tetragonal Ga2SrTe4 (P4/nbm) by r²SCAN+rVV10 → average volume per atom 32.6 Å³ per atom; vs observed: Ga2SrTe4 (Cccm): volume = 32.54 Å³/atom (diffraction)
monoclinic Cd7Hg8CuO16 (C2/m) by hybrid DFT (HSE06) → average volume per atom 16.2 Å³ per atom
cubic silver chloride (F-43m) by r²SCAN+rVV10 → average volume per atom 26.2 Å³ per atom; vs observed: AgCl (Fm-3m): volume = 21.33 Å³/atom (diffraction)
Ti3H5O (P-3m1) by DFT (r2SCAN) → average volume per atom 7.8 Å³ per atom